DFT-PBEsol predicts that ordered Ga<sub>0.5</sub>Al<sub>0.5</sub>Sb<sub>0.625</sub>As<sub>0.375</sub> in No. 156 has an enthalpy of formation of -0.18 eV per atom.
DFT-r2SCAN predicts that Co<sub>2</sub>NbRu<sub>2</sub>Ti in No. 44 ((010)-plane biaxial strain: +2.25%, cell clamped out of plane) has an avg. NN distance r<sub>NN</sub> of 2.581 angstrom, a d<sub>min</sub>(Ti–first shell) of 2.833 angstrom and a distance from Ti to its farthest first-shell neighbor of 3.041 angstrom.
MACE-MPA-0 (machine-learned potential) predicts that Co<sub>4</sub>Sc<sub>3</sub>Ta in No. 123 (under biaxial strain of -1% in the (001) plane) has a cell volume per atom of 14.9 Å³/atom.
DFT-PBEsol gives MoO<sub>4</sub>Sr in No. 15 (using the HgMoO<sub>4</sub> cell parameters) a directional harmonic mean hole mass ⟨1/m<sub>h</sub>*⟩⁻¹ of 1.724 m_e.
GLLB-SC predicts that MgSe<sub>2</sub>Te<sub>4</sub>Zn<sub>5</sub> in No. 156 (under biaxial strain of +2.4% in the (0001) plane) has an effective mass of electrons of 0.14 m_e.
DFT-HSE06 gives Bi<sub>2</sub>Na<sub>2</sub>O<sub>2</sub>SSe in No. 8 a calculated band gap of 2.01 eV.
PET-OMat-S (machine-learned potential) gives CuGaPd<sub>2</sub> in No. 123 ((001)-plane biaxial strain: +1.6%, cell clamped out of plane) (remark: without LO-TO splitting) a highest phonon wavenumber at q = 0 (without LO–TO splitting) of 198 cm^-1.
AM05 predicts that CoNiSi<sub>2</sub>V<sub>2</sub> in No. 115 (under biaxial strain of +1% in the (001) plane) has a calculated band gap of 0.00 eV.
DD-r²SCANH gives ordered MoTe<sub>1.25</sub>S<sub>0.75</sub> in No. 8 a calculated direct band gap of 1.330 eV.
SevenNet-0 (machine-learned potential) gives Ag2GeTe3 in Cmc21 (remark: without LO-TO splitting) a highest phonon wavenumber at q = 0 (without LO–TO splitting) of 212 cm^-1.
PBEsol+DMFT predicts that Ti6Al2PN in C2/m has a calculated band gap of 0.00 eV.
MACE-MPA-0+D3(BJ) (machine-learned potential) gives LaLiSe2 in R-3m a lowest zone-center optical phonon frequency (negative if imaginary) of 120.2 cm^-1.
DFT-HSE06 gives Bi<sub>2</sub>Ga<sub>7</sub> in No. 162 (remark: doubtful: it includes the strain energy of another functional's geometry) an enthalpy of formation of 0.15 eV per atom.
DFT-r2SCAN gives NiPt<sub>2</sub>Zn in No. 47 (ferromagnetic) a cell volume per atom of 13.7 Å³/atom.
evGW0@r²SCAN gives BGa<sub>3</sub>InP<sub>5</sub> in No. 160 (under biaxial strain of -2.25% in the (11-20) plane) (remark: doubtful: the result may owe much to the strain of another method's geometry) a calculated direct band gap of 0.854 eV.
DFT-r2SCAN predicts that Ba<sub>2</sub>MnO<sub>6</sub>W in No. 139 (remark: not the ground state) has a Debye temperature from elastic wave velocities of 418.1 K.
DFT (LDA) predicts that P in No. 136 has a cell volume per atom of 16.0 Å³/atom. In experiments on P (Cmce), the volume is 19.03 Å³/atom (293 K, diffraction).
DFT (LDA) gives hcp Ni (under biaxial strain of -2% in the (10-10) plane) (remark: without LO-TO splitting) a highest phonon wavenumber at q = 0 (without LO–TO splitting) of 346 cm^-1.
DFT-PBEsol gives Mg2Pb2SSe3 in P3m1 (remark: without LO-TO splitting) a highest phonon wavenumber at q = 0 (without LO–TO splitting) of 320 cm^-1.
N12-SX predicts that ordered Cd<sub>0.5</sub>Zn<sub>0.5</sub>Se<sub>0.875</sub>Te<sub>0.125</sub> in No. 25 (sheared by +4.5% between the [001] and [100] axes) has a calculated direct band gap of 1.594 eV.
DFT-r2SCAN predicts that TiTa3C3Si in R3m has a density of electronic states g(E) within roughly 0.2 eV on either side of the Fermi level of 0.442 states/eV per atom.
r²SCAN0 predicts that titanite-type CaGe2O5 in C2/c has a calculated direct band gap of 5.743 eV.
TM gives C<sub>2</sub>H<sub>4</sub>P<sub>4</sub> in No. 9 a calculated direct band gap of 1.459 eV.
vdW-DF2 predicts that 1T-PtSe<sub>2</sub> in No. 164 has a density of electronic states g(E) within roughly 0.2 eV on either side of the Fermi level of 0.152 states/eV per atom and an average v<sub>F</sub> of 3.338 10⁵ m/s.